Compound & Space group & System & Method & Result & experiment \\
\hline
alpha-GaAsO4 & P3121 & +1% biaxial strain in the (0001) plane & HSE06@PBE & calculated band gap 4.87 eV & - \\
Al3P2Sb & P3m1, no. 156 & - & LDA & crystal density 3.214 g/cm3; ⟨d_NN⟩ 2.401 Å; a 4.002 Å; lattice parameter c 9.858 Å; mean bond length between the Al site and its 4 nearest neighbours 2.460 Å & - \\
Sc2CdO4 & Fd-3m, no. 227 & same cell size and shape as CdGa2O4 & PBEsol & calculated smallest direct gap 3.243 eV & - \\
2H beta-GaSe & - & - & PET-OMAD-S+D3(BJ) (machine-learned potential) & bulk modulus K 39 GPa & GaSe (P-6m2): bulk modulus = 28.6 GPa (the Reuss average, which is a lower bound, from measured elastic constants) \\
ZrTa2HfSi4 & Pmm2, no. 25 & ε_biax = -1% in the (001) plane & r²SCAN & calculated band gap 0.00 eV & - \\
NbTaS4 & P-6m2, no. 187 & - & rev-vdW-DF2 & E_f -1.30 eV per atom & - \\
body-centered cubic W & - & - & PBE & bulk modulus K 306 GPa & bulk modulus = 323.2 GPa (bcc) \\
SrLaCoO4 & Cmcm & - & PBE & volume 13.1 A^3/atom & - \\
AuInO & P4/mmm, no. 123 & - & LDA & mean density of states in a window of roughly ±0.2 eV centred on E_F 0.357 states/eV per atom; mean magnitude of the group velocity on the Fermi surface 6.225 10⁵ m/s & - \\
Cd2YNbO6 & Cc & on the lattice of Mg2YNbO6 & r²SCAN & ⟨d_NN⟩ 2.022 Å; average distance from the Cd site to its first coordination shell 2.210 Å & - \\
In6P5As & C222, no. 21 & ε_biax = +3% in the (001) plane & PET-OMAD-S (machine-learned potential) & volume 26.5 A^3/atom & - \\
Al3BSb4 & P-43m, no. 215 & under uniaxial strain of -2% in the [001] direction & PBE & volume 26.8 A^3/atom & - \\